Simulation summary

PBE run on Rb2CuTaSe4 in Fddd finished: ρ_calc = 4.63 g/cm3, signed distance to the hull of all other phases (positive above) = -129 meV/atom, energy of cohesion = 3.94 eV atom⁻¹
r²SCAN run on YMgAl in R-3m finished: net magnetic moment μ = 0.00 μ_B/atom
r²SCAN run on EuCuAs in P6_3/mmc finished: shear elastic modulus = 48 GPa, E = 118 GPa
r2SCAN+U run on WO(PO4) in Pna2_1 finished: site magnetic moment (max.) = 0.41 Bohr magnetons, saturation magnetic polarisation Js = 0.12 T, FM stabilisation energy against the most favourable competing order = 1 meV per magnetic atom
HSE06+D3 run on CsTlO2 in P63/mmc finished: volume per atom = 17.4 Å³ per atom
r2SCAN+rVV10 run on FeCl3 in P-62c finished: volume per atom = 21.9 Å³ per atom [experimental value: FeCl3 (R-3): volume = 23.04 Å³/atom (diffraction)]
PBEsol+DMFT at 600 K, paramagnetic run on BaCoO2 in P3121 finished: max. local √⟨m_z²⟩ (DMFT) = 2.85 Bohr magnetons, maximum persistent local moment μ_loc (one Cartesian component, paramagnetic DMFT) = 2.8 Bohr magnetons, PM-phase electronic gap within DMFT = 2.6 eV
r²SCAN run on LuVO3 perovskite finished: ρ_calc = 8.36 g/cm3, signed distance to the hull of all other phases (positive above) = -14 meV/atom, energy of cohesion = 6.77 eV atom⁻¹